Formula	Symmetry	Case	experiment	Method	Remark	Highest zone-center phonon [cm-1]
tetragonal LiYO2	#141	-	-	GGA-PBEsol	without LO-TO splitting	505
hexagonal CsBa2AsCl2	#187	+1.5% axial strain in the [11-20] direction	-	MACE-MPA-0 (machine-learned potential)	without LO-TO splitting	152
SiGe	R-3m	+1% biaxial strain in the (0001) plane, other dimensions held	Si0.5Ge0.5 (diamond-type random alloy, Fd-3m): highest zone-centre phonon = 490 cm⁻¹ (film, 300 K, Raman scattering)	GGA-PBEsol	without LO-TO splitting	462
hexagonal CaLa3As3S	#187	-	-	GGA-PBEsol	without LO-TO splitting	280
monoclinic indium gallium aluminum antimonide (In2GaAl2Sb5)	#8	-	-	PET-OMAD-S (machine-learned potential)	without LO-TO splitting	307
tetragonal indium gallium aluminum antimonide (In2GaAlSb4)	#115	-	-	SevenNet-l3i5 (machine-learned potential)	without LO-TO splitting	270
AlSb	F-43m	-	highest zone-centre phonon = 319 cm⁻¹ (infrared reststrahlen reflectivity)	GGA-PBE	without LO-TO splitting	305
cubic Hf-W compound HfW	#221	(110) in-plane biaxial strain of +2.4%, no out-of-plane cell relaxation	-	GGA-PBEsol	without LO-TO splitting	151
trigonal CdHgSTe	#156	(0001) biaxial strain, ε = +2%	-	Stillinger-Weber (force field)	without LO-TO splitting	317
monoclinic RbNaH2O2	#6	-3% axial strain along [001] at fixed cross-section	-	GGA-PBEsol	without LO-TO splitting	3714
rhombohedral gallium aluminum oxide (GaAlO3)	#148	(0001) biaxial strain, ε = +0.8%	-	PET-MAD-S 1.6+D3(BJ) (machine-learned potential)	without LO-TO splitting	715
orthorhombic scandium indium gallium nitride (ScInGaN3)	#44	(001) biaxial strain, ε = +2.4%	-	GGA-PBEsol	without LO-TO splitting	605